Simulation summary

We ran MACE-MPA-0 (machine-learned potential) on Sc4Ru3Fe (space group I4/mmm) and found that its volume is 16 Å³/atom.
When Cs2Po5 (space group C2/m) is calculated with PET-MAD-S 1.6 (machine-learned potential), the volume is 46 Å³/atom.
We ran DFT-PBEsol on HgSnBi2 (space group R-3m) and found that its volume is 29 Å³/atom.
We ran EAM (force field) on Au3Ag (space group P6_3/mmc) and found that its volume is 17 Å³/atom.
When Ba2CoVO6 (space group Fm-3m) is calculated with DFT-PBEsol (remark: doubtful: the run may have ended in a false, metastable or unconverged electronic or spin state), the volume is 12 Å³/atom.
When Ba2Mg2P2O (space group I4/mmm) is calculated with GAM, the volume is 23 Å³/atom.
We ran DFT-PBEsol on NiMn6Pd (space group Pmm2) (remark: doubtful) and found that its volume is 11 Å³/atom.
We ran SevenNet-0 (machine-learned potential) on Li2SiS3 (space group Cc) and found that its volume is 20 Å³/atom.
When Si2Se (space group P2_1/m) is calculated with DFT (LDA), the volume is 22 Å³/atom.
When Zr3Ti5Si4 (space group Pm) is calculated with DFT-PBEsol, the volume is 17 Å³/atom.
When CuI2Br (space group P2_1/m) is calculated with DFT (LDA), the volume is 28 Å³/atom.
We ran DFT (r2SCAN) on ScSeS (space group P-1) and found that its volume is 21 Å³/atom.
We ran DFT (r2SCAN) on CdSnHg2Se4 (space group Pmn21) and found that its volume is 31 Å³/atom.
When Ta2NiGe (space group P2_1/m) is calculated with MACE-MPA-0 (machine-learned potential), the volume is 15 Å³/atom.
We ran DFT-PBEsol on RuCo2Ga4 (space group I4/mmm) and found that its volume is 14 Å³/atom.
When Cu2SiSe3 (space group Imm2) is calculated with r2SCAN+D3(BJ)-ATM, the volume is 20 Å³/atom.
We ran MACE-MPA-0 (machine-learned potential) on Mg4La4Bi3SbO2 (space group Amm2) and found that its volume is 25 Å³/atom.
We ran DFT-PBEsol on ordered MgSe0.2S0.6Te0.2 (space group Cm) and found that its volume is 20 Å³/atom.
We ran DFT-PBEsol on Sn4Si3C (space group Cm) and found that its volume is 24 Å³/atom.
When CoCu2In3 (space group C2/m) is calculated with PET-OMat-S (machine-learned potential), the volume is 16 Å³/atom.
We ran MACE-MPA-0 (machine-learned potential) on ordered Ga0.8Al0.2As0.2P0.8 (space group Imm2) and found that its volume is 21 Å³/atom.
We ran DFT-PBEsol on MnFeCoSi (space group F-43m) and found that its volume is 11 Å³/atom.
When Ti4RuFe3 (space group P4/mmm) is calculated with DFT-PBEsol, the volume is 13 Å³/atom.
We ran PET-OMAD-S (machine-learned potential) on MgY8S4 (space group I4/m) and found that its volume is 25 Å³/atom.
When CaSnHgO2Cl2 (space group Cm) is calculated with DFT-PBEsol, the volume is 20 Å³/atom.
We ran r2SCAN+D3(BJ)-ATM on Ba5Bi2O2 (space group C2/m) and found that its volume is 34 Å³/atom.
When Ga3Al2As5 (space group I-4m2) is calculated with DFT-PBEsol, the volume is 23 Å³/atom.
We ran PET-MAD-S 1.6 (machine-learned potential) on CsAuF6 (space group R-3m) and found that its volume is 19 Å³/atom.
We ran DFT (r2SCAN) on Ba2SrInGaSn2 (space group P1) and found that its volume is 35 Å³/atom.
We ran r2SCAN+SOC on Nb (columbium) (space group Fd-3m) and found that its volume is 19 Å³/atom. In the lab, Nb (Im-3m) shows a volume of 18.07 Å³/atom (diffraction).
When RbLiTeCl6 (space group P312) is calculated with DFT (r2SCAN), the volume is 31 Å³/atom.
We ran PET-MAD-S 1.6+D3(BJ) (machine-learned potential) on CsNa2TaS4 (space group I-42m) and found that its volume is 29 Å³/atom.